MnP-type GePd, (100) facet, film 11.4 angstroms in thickness by GGA-PBEsol -> surface formation energy 1.6 J m-2
ordered InSe₀.₅S₀.₅ (space group #164), 2D sheet, 1-layer slab by LDA (remark: doubtful) -> IP 6.1 eV
GaAl3As3Sb (space group Cm), (010) surface, 8.1 Å film by PBE+D3(BJ) -> electron affinity (EA) 4.2 eV
AgBP2S6 (space group C2), sheet, 1 layer by PW91 -> computed lowest direct band-gap energy E_dir 1.223 eV
MgNiO2 (space group R-3m) by GGA-PBEsol -> cell length a 2.982 Å, lattice constant c 14.19 Å, density 5.241 g/cm3, mean nearest-neighbour (NN) spacing 2.089 Å, closest atom–atom distance 2.089 Å
ReS₃TeW (space group #11), 2D sheet, layer count 2 by LDA -> density of states within about 0.2 eV of the Fermi energy 0.435 states/eV per atom
Ba₂CaHf₃O₉ (space group #38) by SevenNet-l3i5 (machine-learned potential) -> enthalpy of formation -3.3 eV/atom
Ru (space group Fm-3m), (111) surface, 8.7 Å film by GGA-PBE (remark: doubtful: it includes the strain energy of another functional's geometry) -> surface formation energy 2.5 J m-2
Hf₃S₅Te, point defect v_Hf⁰ (6-fold site) in a sheet, relative to the pure elements, supercell of 27 atoms by PET-OMat-S (machine-learned potential) -> E_form 6.1 eV
wurtzite TeZn, (112̄0) facet, film 6.4 angstroms in thickness by LDA -> computed energy gap 2.0 eV [experimental value: TeZn (P63mc): optical gap 3.13 eV (nanostructure, 1.5 nm, (11-20) face, UV-Vis absorption)]
Ti (space group Fm-3m), (001) surface, 18.3 Å film by revPBE -> electron work function 3.9 eV [experimental value: Ti (P63/mmc): work function 4.3 eV (approximate value)]
cinnabar HgTe, (101̄0) facet, film 15.1 angstroms in thickness by HSE06@PBE -> electron affinity (EA) 4.1 eV [experimental value: HgTe (F-43m): electron affinity 5.5 eV]
β-N₄Si₃ (space group #176), point defect Siᵢ⁰, 28-atom supercell by LDA -> computed widest DOS gap near the Fermi level E_F 1.843 eV, computed highest occupied to lowest unoccupied eigenvalue gap 0.841 eV [experimental value: undoped N4Si3 (amorphous): band gap 5.0 eV (stoichiometric)]
Ge₂LaO₈Ta (space group #119) by GW (G0W0 from PBE) -> computed energy gap 4.7 eV
CNb₂ (space group #164), (101̄0) facet, film 16.3 angstroms in thickness by revPBE -> electron work function 2.6 eV
As₂H₅O₁₀P (space group #2) by MACE-MPA-0+D3(BJ) (machine-learned potential) -> G_VRH 18.63 GPa, Hill-averaged Young's modulus 46.22 GPa, maximum zone-centre vibrational frequency of the computational cell 3270 cm-1, excess enthalpy over a mechanical mixture of P1̄ H₅As₃O₁₀ and P1̄ H₅P₃O₁₀ 53.05 meV atom⁻¹, ν_VRH 0.240